diamond cubic Si by PW91 => volume per atom 20.4 Å³/atom; vs experimental value: volume = 20.02 Å³/atom (diffraction)
Li2TiO3 (space group C2/c), -2.4% biaxial strain in the (001) plane by DFT (PBE) => volume per atom 8.5 Å³/atom
HoNiSi4 (space group I4/mcm) by DFT (PBE) => a-axis lattice constant 5.562 angstrom, c-axis length 12.88 angstrom
ZrTi2TaVN5 (space group Imm2) by DFT (PBE) => total magnetic moment per atom 0.13 Bohr magnetons per atom
corundum-type Ga2O3, (0001) plane strained biaxially by +3%, remaining dimensions unchanged by HSE06@PBE => calculated minimum direct band gap 3.725 eV; vs experimental value: unstrained Ga2O3 (α (corundum), R-3c): smallest direct gap = 5.3 eV
YNi2B2C (space group I4/mmm), +3% biaxial strain in the (110) plane by DFT (PBE) => volume per atom 11.4 Å³/atom
HfVSe2Te2, nanosheet, uniaxial strain εxx = -1%, x ∥ shortest lattice vector by DFT (PBE) => in-plane transverse strain 0.339 %
MgSnO3 (space group I4/mcm) by DFT (PBE) => formation energy -1.74 eV/atom
Al2AsSb (space group R3m), biaxially strained by +1% in the (0001) plane by HSE06@PBE => calculated bandgap 1.01 eV
InWN2 (space group P6_3/mmc) by SevenNet-l3i5 (machine-learned potential) => largest normal-mode wavenumber at the simulation cell's Brillouin-zone center 812.5 cm⁻¹
TiMoC2 (space group R-3m) by DFT (PBE) => density of electronic states g(E) within roughly 0.2 eV on either side of the Fermi level 0.340 states/eV per atom, mean Fermi velocity ⟨vF⟩ 5.118 10⁵ m/s
ZnVCrO4 (space group Imma) by PET-OMat-S (machine-learned potential) (remark: without LO-TO splitting) => highest Γ-point phonon frequency 636 cm⁻¹
AlInO3 (space group P6_3/mmc) by PET-MAD-S 1.6 (machine-learned potential) => volume per atom 10.9 Å³/atom
RuCo2Pt3Ni2 (space group P4mm) by MACE-MPA-0 (machine-learned potential) => stiffness matrix element C44 126.2 GPa
Fe3Co3Si2 (space group R3m), biaxially strained by +1% in the (0001) plane by WC => calculated bandgap 0.00 eV
NiO (space group F-43m), fixed ZnO cell by r2SCAN meta-GGA => total magnetic moment per atom 1.00 Bohr magnetons per atom